Q: What does DFT (PBEsol) give for LaAu₂Hg₂ (I4/mmm, tetragonal)?
A: The B0 is 91 GPa.

Q: What does SevenNet-0 (machine-learned potential) give for VMn₂Ge (P4/mmm, tetragonal) (remark: doubtful: it relaxed to a cell whose proportions differ from the given one's by over 8%)?
A: The Voigt–Reuss–Hill shear modulus is 30.03 GPa, the Young's modulus (Voigt–Reuss–Hill average) is 84.60 GPa, the second-order elastic constant C11 is 193.8 GPa, the second-order elastic constant C12 is 180.8 GPa, the second-order elastic constant C13 is 144.4 GPa and the second-order elastic constant C33 is 144.3 GPa.

Task: estimate the r2SCAN+SOC result for Nb₂TaIrO₈ (Imm2, orthorhombic).
Answer: DOS near EF (about ±0.4 eV) 0.327 states/eV per atom

Task: estimate the PBEsol+DMFT result for LaNiAs2 (P4/nmm) (+2% biaxial strain in the (001) plane).
Answer: highest long-lived on-site d-electron moment in the paramagnetic (PM) phase 0.081 μB, instantaneous d-shell moment (maximum over sites) 0.999 μB and m*/m_band 1.184

Task: estimate the DFT (PBEsol) result for MgPd₃ (Pmmn, orthorhombic) (under an applied pressure of 3 GPa).
Answer: DOS near EF (about ±0.2 eV) 0.756 states/eV per atom

Task: estimate the hybrid DFT (HSE06) result for TiNi₅ (Cmmm, orthorhombic) (biaxial ε∥ = +0.75%, (001) plane).
Answer: calculated Eg 0.00 eV

Task: estimate the hybrid DFT (HSE06) result for Mn₃Sn (Pm-3n, cubic) (lattice fixed to that of V₃Sn).
Answer: total magnetic moment per atom 2.86 μB per atom

Q: What does HISS give for CrSnS2 (R-3m) (spins up-up-down)?
A: The calculated Eg is 0.00 eV.

Q: What does rVV10 give for C₂₄H₂₂N₂O₄ (P-1, triclinic) (remark: without LO-TO splitting)?
A: The highest Γ-point phonon frequency is 3149 cm^-1.

Task: estimate the DFT (PBEsol) result for Ti₃GaVSe₈ (R3m, rhombohedral).
Answer: DOS near EF (about ±0.4 eV) 0.442 states/eV per atom, spin polarization around the Fermi energy -8.67 % and maximum site-projected spin moment 1.560 μB

Task: estimate the rVV10 result for C₁₂H₁₀Cl₂HgN₂O₄ (P-1, triclinic).
Answer: atomic volume 11.1 Å³/atom
As measured, C12H10Cl2HgN2O4 (P-1) has a volume of 11.63 Å³/atom (298 K, diffraction).

Task: estimate the rev-vdW-DF2 result for HfSeS₄ (P2/m, monoclinic).
Answer: heat of formation -0.76 eV per atom